Calculated properties

Calculations on monoclinic Tl2Hg3Te4 (space group C2/c) with r²SCAN+rVV10 yield a mean atomic volume of 32 Å³ per atom. In experiments on it, the volume is 31.42 Å³/atom (293 K, diffraction).
Calculations on tetragonal Ca2Cu3AlGe4 (space group P-4m2) with DFT (r2SCAN) yield a mean atomic volume of 18 Å³ per atom.
Calculations on Li2MgPd2ZnGa2 (space group P-4m2) with DFT (r2SCAN) yield a mean atomic volume of 14 Å³ per atom.
With DFT (r2SCAN), we obtain for tetragonal Zr4NiAu (space group P4/mcc) a mean atomic volume of 20 Å³ per atom.
With DFT (r2SCAN), we obtain for SrCoZn (space group Imma) a mean atomic volume of 20 Å³ per atom.
With DFT (r2SCAN), we obtain for orthorhombic Cu3Zn5 (space group Cmmm) a mean atomic volume of 13 Å³ per atom.
Calculations on hexagonal MgZrAu (space group P6_3/mmc) with DFT (r2SCAN) yield a mean atomic volume of 20 Å³ per atom.
With DFT (r2SCAN), we obtain for monoclinic Nb4V2Zn3C3 (space group C2/c) a mean atomic volume of 14 Å³ per atom.
Calculations on orthorhombic La3PdO (space group Pnma) with DFT (r2SCAN) yield a mean atomic volume of 25 Å³ per atom.
With DFT (r2SCAN), we obtain for monoclinic Ba3ZnGa3 (space group C2/m) a mean atomic volume of 32 Å³ per atom.
With r²SCAN+U, we obtain for Cs3ThU2O9 (space group P3m1) a mean atomic volume of 18 Å³ per atom.
Calculations on monoclinic Cu3GeBr2F6 (space group C2/m) with DFT (r2SCAN) yield a mean atomic volume of 15 Å³ per atom.
With DFT (r2SCAN), we obtain for rhombohedral Mg4NiAg2 (space group R-3m) a mean atomic volume of 19 Å³ per atom.
Calculations on orthorhombic Be2MnBr6 (space group Ibam) with r²SCAN+U+rVV10 yield a mean atomic volume of 28 Å³ per atom.
With DFT (r2SCAN), we obtain for cubic Rb2CuRhF6 (space group Fm-3m) a mean atomic volume of 14 Å³ per atom.
With DFT (r2SCAN), we obtain for tetragonal Zn3GaO4 (space group I-42m) a mean atomic volume of 12 Å³ per atom.
With r²SCAN+rVV10, we obtain for monoclinic AlNb2Te4 (space group P2_1/c) a mean atomic volume of 27 Å³ per atom.
Calculations on monoclinic Ti4W (space group P2_1/m) with DFT (r2SCAN) yield a mean atomic volume of 17 Å³ per atom.
With DFT (r2SCAN), we obtain for hexagonal Hf3Zr3CoSb2 (space group P-62m) a mean atomic volume of 21 Å³ per atom.
With DFT (r2SCAN), we obtain for monoclinic PtGeSe (space group P2_1/c) a mean atomic volume of 19 Å³ per atom. In experiments on PtGeSe (Pca21), the volume is 18.24 Å³/atom (diffraction).
Calculations on monoclinic Hf4Fe2Sn5 (space group P2/m) with DFT (r2SCAN) yield a mean atomic volume of 20 Å³ per atom.
With DFT (r2SCAN), we obtain for tetragonal Ta3Sn (space group P4/mmm) a mean atomic volume of 19 Å³ per atom. Measurements on Ta3Sn (Pm-3n) find a volume of 18.36 Å³/atom (diffraction).
Calculations on orthorhombic rubidium copper trichloride (RbCuCl3) (space group Pbcn) with r²SCAN+U+rVV10 yield a mean atomic volume of 25 Å³ per atom. In the lab, it shows a volume of 25.63 Å³/atom (diffraction).
With DFT (r2SCAN), we obtain for rhombohedral Y3Rh4In (space group R-3m) a mean atomic volume of 19 Å³ per atom.
Calculations on tetragonal MgMnNi2 (space group P4/mmm) with DFT (r2SCAN) yield a mean atomic volume of 13 Å³ per atom.
Calculations on tetragonal Ti4CoGa3 (space group P4/mmm) with DFT (r2SCAN) yield a mean atomic volume of 15 Å³ per atom.
Calculations on monoclinic HgMn4Cl8 (space group C2/m) with r²SCAN+U yield a mean atomic volume of 24 Å³ per atom.
Calculations on orthorhombic BaGaN (space group Pmma) with r²SCAN+rVV10 yield a mean atomic volume of 23 Å³ per atom.
With r²SCAN+U, we obtain for tetragonal Mg2CrF6 (space group P4_2/mnm) a mean atomic volume of 11 Å³ per atom.
With r²SCAN+U, we obtain for rhombohedral Rb3Cr(OH)6 (space group R-3c) a mean atomic volume of 13 Å³ per atom.
With DFT (r2SCAN), we obtain for rhombohedral Sc4IrPd2Sn (space group R-3m) a mean atomic volume of 19 Å³ per atom.
Calculations on tetragonal Cs2Ag2Br5 (space group P4/mmm) with r²SCAN+rVV10 yield a mean atomic volume of 34 Å³ per atom.